We ran DFT-HSE06 on a slab cut parallel to the (100) plane of InGaN2 (about 8 Å thick ({11-20} on the underlying hexagonal axes), with Al for the outermost In) and found that its calculated electronic band gap is 2.15 eV. We ran DFT-HSE06 on RhPt4 (10-11) (R-3m) (4.8 Å film) and found that its calculated electronic band gap is 0.00 eV. When TiPdSi (110) (Pnma) (4.8 Å film) is calculated with DFT-HSE06, the calculated electronic band gap is 0.00 eV. We ran HSE03+SOC on Pd2AuGa2 (100) (P4/mbm) (7.1 Å film) and found that its calculated electronic band gap is 0.00 eV. When Fe5S4 (I4/m) is calculated with DFT-r2SCAN, the calculated electronic band gap is 0.00 eV. We ran DFT-HSE06 on CsAu2P (Cmcm) and found that its calculated electronic band gap is 1.67 eV. When Zn5S4Se (I-4) is calculated with WC, the calculated electronic band gap is 1.97 eV. We ran WC on a (101) film of Ti3RuZn2 (about 9 Å thick ({310} on the underlying cubic axes), with Zr for the outermost Ti) and found that its calculated electronic band gap is 0.00 eV. When MnP-type NiSi (001) (8.3 Å film) is calculated with vdW-DF2, the calculated electronic band gap is 0.00 eV. Experimentally, bulk NiSi (Pnma) has a band gap of 0 eV (a metal, no gap). When AgZnHgGaS2Se2 (Cm) is calculated with DFT-r2SCAN, the calculated electronic band gap is 0.50 eV. When CsZnBr3 (C2/m) is calculated with HSEsol, the calculated electronic band gap is 4.92 eV. We ran DFT-r2SCAN on NaCu4Se3S (P3m1) and found that its calculated electronic band gap is 0.00 eV. We ran DFT-r2SCAN on Sr2AuN (11-20) (R-3m) (7.6 Å film) and found that its calculated electronic band gap is 0.62 eV. When AgCuAl2Te4 (I-42m) is calculated with DFT-HSE06, the calculated electronic band gap is 1.47 eV. We ran DFT-r2SCAN on RhCo2Ni (11-20) (P3m1) (3.8 Å film) and found that its calculated electronic band gap is 0.00 eV. We ran DFT-HSE06 on CaIrNiP2 (I-4m2) and found that its calculated electronic band gap is 0.00 eV.